BiSb3S4Br4 (P1, no. 1)
functional: DFT-LDA
remark: doubtful: it includes the strain energy of another functional's geometry
energy of formation: -0.65 eV/atom

C2GeSi7 (Imm2, no. 44)
functional: DFT (r2SCAN)
density: 3.025 g/cm³
mean distance to the nearest neighbour: 2.137 Å
lattice constant a: 3.531 Å
lattice constant b: 3.567 Å
lattice constant c: 25.57 Å
mean distance from the C site to its 4 nearest neighbours: 2.049 Å

Ga4P3As (P3m1)
functional: DFT (r2SCAN)
lowest optical phonon at the zone centre (negative if imaginary): 59.28 cm⁻¹
mean electronic relative permittivity: 9.586
long-wavelength refractive index (mean over directions): 3.096

cesium gold cadmium iodide Cs2AuCdI (P4/nmm, no. 129), at 6 gigapascals
functional: HSEsol+SOC
volume: 31.6 Å³/atom

Mg2GeZn2O5 (R3m, no. 160), in the Mg2CdZn2O5 lattice
functional: hybrid DFT (HSE06)
theoretical band gap: 1.40 eV

copper silver aluminum telluride CuAgAl2Te4 (I-4, no. 82)
functional: PET-OMAD-S (machine-learned potential)
shear modulus (Hill average): 19.09 GPa
Young's modulus (Hill average): 50.98 GPa
highest zone-centre vibration of the computed cell: 313.8 cm⁻¹
energy of mixing from AgAlTe2 and CuAlTe2 in the I-42d structure: 5.438 meV/atom
Poisson's ratio (Hill average): 0.336
longitudinal speed of sound in a polycrystal: 3.791 km/s

SrAsH (P21/m), +1.6% biaxial strain in the (010) plane
functional: hybrid DFT (HSE06)
remark: without LO-TO splitting
top optical phonon: 2005 cm-1

rhombohedral Sb2Te3 (R-3m), +2.4% shear strain between [1-100] and [11-20]
functional: MACE-MPA-0+D3(BJ) (machine-learned potential)
remark: without LO-TO splitting
top optical phonon: 174 cm-1
measured: unstrained Sb2Te3 (R-3m): highest zone-centre phonon = 166.4 cm⁻¹ (Raman)